Calculated properties

Compound	Space group	Case	Functional	Remark	Result	expt.
L12 ScPt₃	-	-	r2SCAN	-	energy of cohesion 6.37 eV atom⁻¹	-
MnSn2	I4/mcm	-	HSE06	-	cell volume per atom 22.3 Å³ per atom	volume = 20.13 Å³/atom (diffraction)
benitoite-type BaTiSi₃O₉	-	-	LAK	-	lattice parameter a 6.678 Å; unit cell dimension c 9.805 Å	a = 6.641, c = 9.758 Å (benitoite)
CrSi	P213	-	r2SCANh	-	local spin moment on Cr 2.75 Bohr magnetons	-
TiOCl	Pmmn	-	vdW-DF3-opt2	-	lattice parameter a 3.229 Å; unit cell dimension b 3.992 Å; unit cell dimension c 7.442 Å	a = 3.38 Å (single crystal, X-ray diffraction, on the paper's own axes)
L21 Ni₂NbAl	-	-	PBEsol	-	ΔHf -0.45 eV atom⁻¹	-
bismuth copper selenium oxide	P4/nmm	using the r²SCAN-relaxed structure	PBE0	-	calculated Eg^dir 1.85 eV	-
L12 TaRh₃	-	-	MS2	-	lattice parameter a 3.847 Å	a = 3.86 Å
mullite-type Bi₂Ga₄O₉	-	-	HSEsol	-	lattice parameter a 7.890 Å; unit cell dimension b 8.241 Å; unit cell dimension c 5.863 Å	a = 7.46, b = 8.058, c = 5.747 Å (293 K, diffraction, on the paper's own axes)
1T-germanium(II) iodide	-	-	rev-vdW-DF2	-	lattice parameter a 4.240 Å; unit cell dimension c 6.878 Å	a = 4.249 Å (CdI2 type)
samarium scandium oxide	Pnma	-	LDA	-	high-frequency relative permittivity 4.90	-
cerium hexaboride	Pm3̄m	-	PBE0	-	magnetic moment per atom 0.14 μB/atom	-
cesium holmium zinc telluride CsHoZnTe₃	Cmcm	-	r2SCAN0	-	lattice parameter a 4.399 Å; unit cell dimension b 17.061 Å; unit cell dimension c 11.644 Å	a = 4.376, b = 16.721, c = 11.582 Å (153 K, diffraction, on the paper's own axes)
cesium palladium selenide Cs₂PdSe₈	I4₁/acd	using the r2SCAN-rVV10 relaxed structure	HSE06	-	calculated Eg^dir 2.05 eV	-
zinc aluminate spinel	-	-	revPBE	-	lattice parameter a 8.224 Å	a = 8.085 Å (gahnite, spinel, 299 K, X-ray diffraction)
K3GdF6	P21/c	-	LAK	without LO-TO splitting	highest optical phonon frequency at Γ 462 cm-1	-
aluminium antimonide	F4̄3m	using the r2SCAN-rVV10 relaxed structure	r2SCAN with spin-orbit coupling, by independent particles and with the shift to HSE06's gap, at long wavelengths	-	n 3.15; linear birefringence 0.000	refractive index = 3.2 (cubic, at 5000 nm)
Heusler Ru₂MnGa	Fm3̄m	-	r2SCANh	-	cell volume per atom 13.2 Å³ per atom	-
yttrium iron garnet	Ia3̄d	-	r2SCAN	-	calculated Eg^dir 1.71 eV	band gap = 2.8 eV
pyrochlore yttrium dititanate	-	-	PBE+D3	-	elastic tensor component C33 343 GPa; elastic tensor component C44 98.4 GPa; elastic tensor component C66 98.4 GPa	C44 = 97.18 GPa (single crystal, resonant ultrasound spectroscopy)
Mn₇SiO₁₂	I4₁/acd	-	RPBE	-	bulk modulus 150 GPa	-
dilithium metasilicate	Cmc2₁	-	BEEF-vdW	-	lattice parameter a 9.444 Å; unit cell dimension b 5.429 Å; unit cell dimension c 4.738 Å	a = 9.36, b = 5.395, c = 4.675 Å (diffraction, on the paper's own axes)
weissbergite (thallium antimony disulfide)	P1̄	-	r2SCAN+D3	of the electrons alone, at long wavelengths	n 3.01; linear birefringence 0.591	-
Ba3MgNb2O9	P-3m1	-	PBE0	-	ε(0) 41.4	static permittivity = 32 (perovskite, ceramic, at about 10 GHz)